crystal  space group  system  functional  volume per atom [Å³/atom]  expt.
SnV6Sb  Pm-3  -  PET-OMat-S (machine-learned potential)  15.2  -
NbAsBr  P3m1  -  rev-vdW-DF2  22.5  -
ZnLaPO  P4/nmm  -0.5% biaxial strain in the (100) plane  PBE  18.2  -
ZnSnO2  P4mm  at 1.5 GPa  r2SCAN+D3(BJ)  16.0  -
ordered Ga0.5Al0.5As  P3m1  -0.75% biaxial strain in the (0001) plane  PET-OMAD-S+D3(BJ) (machine-learned potential)  21.9  -
AuPt  P-6m2  -  MS2  15.9  -
SnZrMg4O8  P2/m  -  r2SCAN  11.3  -
rock-salt TlCl  -  -  PET-OMAD-S (machine-learned potential)  31.7  TlCl (Pm-3m): volume = 29.68 Å³/atom (diffraction)
SnHfO4  P-4m2  -  revTPSS  11.3  -
AuCs2AsI6  P4/mmm  P4/mmm order with 33% unlike pairs  PET-MAD-S 1.6 (machine-learned potential)  40.0  -
ordered Ba0.5Sr0.5RuO3  Amm2  +2% uniaxial strain along [100]  PBE  13.0  -
Cd5VTb3  R-3  -  PBE  24.3  -
AlB2P3  Cmcm  at 4 GPa  rev-vdW-DF2  13.4  -
NbP  I41md  -  PBE  16.0  -
Ti2WTaSi4  Pmm2  -  PBEsol  14.8  -
ordered Hf0.5Zr0.5O2  Pc  at 2.5 GPa  PET-OMat-S (machine-learned potential)  11.7  -
ordered Ca0.5Ba0.5TiO3  P4mm  -  PBEsol  12.1  -
SnSi2Ge3  Imm2  -1% uniaxial strain along [001]  SevenNet-0 (machine-learned potential)  24.0  -
L10 HgPd  -  +1.5% biaxial strain in the (001) plane  AM05  17.1  unstrained HgPd (P4/mmm): volume = 16.95 Å³/atom (diffraction)
HfGeO4  P-4m2  -  PET-OMat-S (machine-learned potential)  10.9  HfGeO4 (I41/a): volume = 10.34 Å³/atom (diffraction)
Nb2TaN3  P-62m  -  PET-OMAD-S (machine-learned potential)  10.4  -
ordered Mg2Ge0.5Si0.5O4  P3m1  -  PBE  11.1  -
body-centered cubic Na  -  at 4 GPa  EAM (force field)  30.1  Na (Im-3m) at ambient pressure: volume = 37.71 Å³/atom (5 K, diffraction)
rock-salt AgBr  -  -  r2SCAN  24.3  volume = 24.04 Å³/atom (diffraction)